AgC2N3 (Pnma): calculated and measured properties

Volume. Experiment gives 14.53 Å³/atom (diffraction). Calculations give 14.55 Å³/atom with DFT (r2SCAN), 13.72 Å³/atom with r²SCAN+rVV10, 15.14 Å³/atom with DFT (PBEsol), 14.6 Å³/atom with PET-OMat-S+D3(BJ) (machine-learned potential), 14.6 Å³/atom with PET-MAD-S 1.6 (machine-learned potential) and 13.72 Å³/atom with r²SCAN+rVV10+SOC.